Computed values

We ran DD-RSH-CAM on Ir incorporated on the Al sublattice (Ir<sub>Al</sub>) in chalcopyrite silver aluminum sulfide (1 in every 8 substituted) (remark: doubtful) and found that its computed widest gap near the Fermi level is 0.992 eV. In experiments on undoped AgAlS2 (chalcopyrite, I-42d), the band gap is 3.13 eV.
When Bi incorporated on the Sb sublattice (Bi<sub>Sb</sub>) in NaHgPbSb (F-43m) (1 in every 8 substituted) is calculated with r²SCANh, the computed widest gap near the Fermi level is 0.299 eV and the computed gap between filled and empty levels is 0.299 eV.
We ran DD-RSH-CAM on MgZn<sub>3</sub>Sn<sub>2</sub>SO<sub>7</sub> (Cm) (mid pair) and found that its computed widest gap near the Fermi level is 3.863 eV and its computed gap between filled and empty levels is 3.863 eV.
We ran MGGAC on B substituting for Sn in Ca2SnO4 (Pbam) (1 in 4) and found that its computed widest gap near the Fermi level is 2.258 eV and its computed gap between filled and empty levels is 1.402 eV. Experiment gives undoped Ca2SnO4 (Pbam) a band gap of 5.05 eV.
We ran HSE06 hybrid DFT on Mg<sub>4</sub>NiO<sub>5</sub> (C2/m) and found that its computed widest gap near the Fermi level is 5.213 eV, its computed gap between filled and empty levels is 5.213 eV and its largest spin moment on one atom is 1.697 μB.
We ran DFT (PBEsol) on a neutral native O interstitial (O<sub>i</sub>) in SnB<sub>2</sub>TiO<sub>6</sub> (R-3) (supercell of 40 atoms) and found that its computed widest gap near the Fermi level is 1.762 eV and its computed gap between filled and empty levels is 1.762 eV.
When a Se_S center (site 3 of 4) in KYGeS₄ (P2₁, no. 4) (1-in-16 replacement) is calculated with HSE06 hybrid DFT, the computed widest gap near the Fermi level is 3.443 eV and the computed gap between filled and empty levels is 3.443 eV. As measured, undoped KYGeS4 (P21) has a band gap of 3.15 eV.
We ran PBEsol+D3(BJ) on In incorporated on the Ga sublattice (In<sub>Ga</sub>) (site 2 of 2) in Ga<sub>3</sub>Al<sub>2</sub>As<sub>5</sub> (Cm) (1 in every 9 substituted) and found that its computed widest gap near the Fermi level is 0.902 eV and its computed gap between filled and empty levels is 0.902 eV. Experiment gives Al0.40Ga0.60As (alloy, F-43m) a band gap of 1.92 eV (film, 296 K, band-edge photoluminescence peak energy, composition by AES).
When a neutral Se-site vacancy (V<sub>Se</sub>) in ZrSSe (P6<sub>3</sub>mc) (supercell of 24 atoms) is calculated with DFT-LDA (remark: doubtful: the moment doesn't fit the electron count, so bands are partly filled on this k-mesh), the computed widest gap near the Fermi level is 0.200 eV and the computed gap between filled and empty levels is 0.000 eV. Measurements on undoped ZrSSe (alloy, P-3m1) find a band gap of 1.32 eV (optical absorption).
When a neutral Se interstitial in Ga8TeSe5S2 (P3m1) (48-atom cell) is calculated with SCAN0, the computed widest gap near the Fermi level is 2.284 eV and the computed gap between filled and empty levels is 2.284 eV.
We ran DSH on Ga incorporated on the Al sublattice (Ga<sub>Al</sub>) in In<sub>2</sub>AlN<sub>3</sub> (P6<sub>3</sub>mc) (1 in every 8 substituted) and found that its computed widest gap near the Fermi level is 1.768 eV and its computed gap between filled and empty levels is 1.768 eV.
We ran HSE06 hybrid DFT on Te incorporated on the Sc sublattice (Te<sub>Sc</sub>) in zircon scandium vanadate (1 in every 8 substituted) and found that its computed widest gap near the Fermi level is 2.538 eV, its computed gap between filled and empty levels is 2.538 eV, its net spin moment of the cell is 1 μB and its largest spin moment on one atom is 0.736 μB. As measured, undoped ScVO4 (I41/amd) has an optical gap of 3.49 eV (77 K, lowest band of the luminescence excitation spectrum).
When Li incorporated on the Ge sublattice (Li<sub>Ge</sub>) in thortveitite-type scandium pyrogermanate (C2/m) (1 in every 6 substituted) is calculated with HISS (remark: doubtful), the computed widest gap near the Fermi level is 3.790 eV.
When Hf incorporated on the Nb sublattice (Hf<sub>Nb</sub>) in NbVO<sub>5</sub> (Pnma) (1 in every 4 substituted) is calculated with r²SCANh, the computed widest gap near the Fermi level is 1.731 eV, the computed gap between filled and empty levels is 0.000 eV, the net spin moment of the cell is 1 μB and the largest spin moment on one atom is 0.236 μB.
We ran HSE06+D3(BJ) on a neutral W-site vacancy (V<sub>W</sub>) (site 4 of 4) in W<sub>4</sub>MoS<sub>10</sub> (R3m) (supercell of 45 atoms) and found that its computed widest gap near the Fermi level is 0.423 eV and its computed gap between filled and empty levels is 0.423 eV.
We ran HSE06 hybrid DFT on BeV<sub>2</sub>O<sub>6</sub> (C2) and found that its computed widest gap near the Fermi level is 4.024 eV and its computed gap between filled and empty levels is 4.024 eV.